TiSi₃C₄ (#156), +1.6% uniaxial strain parallel to [0001] by PET-OMAD-S (machine-learned potential) -> volume 11.1 Å^3/atom
Ti₃Ir₂NiAl₃ (#189), ε_biax = +4.5% in the (0001) plane by r²SCAN -> volume 15.5 Å^3/atom
Y₇InO₁₂ (#6) by SevenNet-0 (machine-learned potential) -> volume 13.2 Å^3/atom
Pd₄S (#114), +2.4% uniaxial strain parallel to [100] by GGA-PBEsol -> volume 14.5 Å^3/atom
ZrTiGe₂O₈ (#71), at p = 5 GPa by r²SCAN -> volume 10.3 Å^3/atom
Y₄SiSeS₂ (#10) by PET-OMat-S (machine-learned potential) -> volume 22.9 Å^3/atom
InGaN₂ (#156), at p = 1.5 GPa by HSE -> volume 13.3 Å^3/atom
SnSi₃ (#44), -0.8% uniaxial strain parallel to [001] by GGA-PBEsol -> volume 23.1 Å^3/atom
SrMg₂Sn₂ (#139), -1.2% uniaxial strain parallel to [110] by r²SCAN -> volume 28.0 Å^3/atom
Au₃NbSeS₂Te (#8) by GGA-PBEsol -> volume 26.3 Å^3/atom
Sr2AsPS6 (R3) by HSE06+D3(BJ) -> volume 24.3 Å^3/atom
BaMg₂SbBi (#8) by PET-OMAD-S (machine-learned potential) -> volume 32.5 Å^3/atom
Hf₃NiIr₂Cu₃Al₃ (#44) by r²SCAN -> volume 14.9 Å^3/atom
TiTaHfAl₅ (#123) by r2SCAN-L -> volume 16.5 Å^3/atom
4H-SnS2 (P63mc) by LDA -> volume 21.6 Å^3/atom
baddeleyite-type HfO₂ by PET-MAD-S 1.6 (machine-learned potential) -> volume 11.6 Å^3/atom [measured: volume = 11.53 Å³/atom (diffraction)]
Ba2Sr3Pd (Immm), -1.6% biaxial strain in the (001) plane by r²SCAN -> volume 50.0 Å^3/atom
hexagonal ZnSe, ε_biax = +1% in the (112̄0) plane by LDA -> volume 22.5 Å^3/atom [measured: unstrained ZnSe (P63mc): volume = 22.39 Å³/atom (diffraction)]
Hg₃STe₂ (#44) by PET-OMAD-S (machine-learned potential) -> volume 31.3 Å^3/atom
Ta₂TiN₃ (#190) by PET-OMat-S (machine-learned potential) -> volume 11.2 Å^3/atom
CaInN (#129) by HSE -> volume 18.3 Å^3/atom
Sc₃CoRuNi (#139) by r²SCAN (remark: doubtful: a missing or small moment may come from starting with too little spin, or none) -> volume 15.6 Å^3/atom
RbKNaTaSe₄ (#82) by N12 -> volume 34.4 Å^3/atom
MgHgTe₂ (#115), ε_biax = -1% in the (001) plane by r²SCAN -> volume 34.4 Å^3/atom
LaAlO₃ (#194) by SevenNet-0 (machine-learned potential) -> volume 13.8 Å^3/atom [measured: LaAlO3 (Pm-3m): volume = 11.08 Å³/atom (diffraction)]
SrZnCu₂As₂ (#164) by BEEF-vdW -> volume 19.2 Å^3/atom
Ni₂CuZn₅ (#139) by GGA-PBEsol -> volume 12.1 Å^3/atom
MgZnGe₂As₄ (#82) by LDA -> volume 23.1 Å^3/atom
CaY₃Pt₄Zn₂ (#5) by PET-OMAD-S (machine-learned potential) -> volume 20.1 Å^3/atom
MnCo2In (Fm-3m) by HSEsol (remark: doubtful) -> volume 14.7 Å^3/atom
SrWS4 (I41/a) by r²SCAN -> volume 26.5 Å^3/atom
Sc₂C (#164), ε_biax = +1% in the (0001) plane by LDA -> volume 17.3 Å^3/atom